Mo1 Re1 S2 Se2 in P-6m2, no. 187 / PBE+D3(BJ) / heat of formation -0.5 eV per atom
Cd4 Se1 Te3 in R-3m, no. 166 / PET-MAD-S 1.6 (machine-learned potential) / heat of formation -0.5 eV per atom
C3 Nb1 Ta2 in Amm2, no. 38 / PBEsol / cell volume per atom 11 Å³ per atom
lithium zinc antimonide in P4/nmm, no. 129 / PET-OMAD-S (machine-learned potential) / lowest zone-center optical phonon frequency (negative if imaginary) -54.36 cm⁻¹
AgNi2Al in P3m1, -1.2% biaxial strain in the (10-10) plane / EAM (force field) / energy relative to the unstrained structure 2.092 meV/atom / average in-plane stress (tensile positive) -1.998 GPa
InTe in P-6m2, +1.5% biaxial strain in the (0001) plane / PET-OMat-S+D3(BJ) (machine-learned potential) / energy relative to the unstrained structure 3.036 meV/atom / average in-plane stress (tensile positive) 0.879 GPa
C5 Hf1 Ta2 W2 in C2/m, no. 12 / revTPSS / calculated band gap 0.0 eV
aluminum nitride in F-43m, no. 216 / GW (G0W0 from LDA) / calculated minimum direct band gap 5.615 eV; vs experiment: AlN (F-43m): smallest direct gap 5.93 eV (film, spectroscopic ellipsometry)
1T-GeSe2 in P-3m1, on the lattice of SnSe2 / optB88-vdW / lowest zone-center optical phonon frequency (negative if imaginary) 86.23 cm⁻¹
C1 Hf1 Si1 Sn1 in P3m1, no. 156 / PBEsol / cell volume per atom 18 Å³ per atom
Li2 O2 Zn1 in P2$_1$/c, no. 14 / MACE-MPA-0 (machine-learned potential) (remark: without LO-TO splitting) / highest phonon wavenumber at q = 0 (without LO–TO splitting) 617 cm⁻¹
Hf1 O9 Pb3 Zr2 in Cmmm, no. 65 / r²SCAN / cell volume per atom 14 Å³ per atom
As1 K3 Li3 P1 in R3m, no. 160, (0001) biaxial strain, ε = +0.8% / HSE06@PBE / calculated band gap 1.7 eV
Cr3GaP in Pm-3m / HSE06 / highest spin moment of any atom 3.223 Bohr magnetons
Cs4 F12 Nb1 Pt1 in P-3m1, no. 164 / SevenNet-l3i5 (machine-learned potential) / lowest zone-center optical phonon frequency (negative if imaginary) 22.95 cm⁻¹
In4 S3 Se1 in P3m1, no. 156 / PBE+D3(BJ) / cell volume per atom 27 Å³ per atom
C2 Cr3 Fe3 Ga2 in P-4m2, no. 115 / PBE / calculated band gap 0.0 eV
Hf3SiO8 in Immm / PBEsol / longest Si–neighbour distance in the first coordination sphere 1.913 angstrom
zirconium germanate in P-4m2, no. 115, pressurized to 6 GPa / PBE (remark: doubtful) / hole effective mass (harmonic mean over directions) 1.494 m₀
AlLuO3 in P3m1 / PET-OMat-S (machine-learned potential) / cell volume per atom 12 Å³ per atom
Nb1 Si4 W1 in C2/m, no. 12, (001) biaxial strain, ε = -2% / CHGNet 0.3.0 (machine-learned potential) / cell volume per atom 14 Å³ per atom
Cu1 Li3 O3 in P4$_2$/mnm, no. 136, (001) plane strained biaxially by +3%, remaining dimensions unchanged / PBE (remark: doubtful) / calculated minimum direct band gap 1.216 eV
As2 Ga4 N1 P1 in Pmm2, no. 25 / LDA (remark: doubtful) / electronic DOS in a window of about ±0.2 eV centered on the Fermi energy 0.205 states/eV per atom
A15 Cr$_3$Ge, (001) biaxial strain, ε = +2% / PBEsol / electronic DOS in a window of about ±0.2 eV centered on the Fermi energy 0.816 states/eV per atom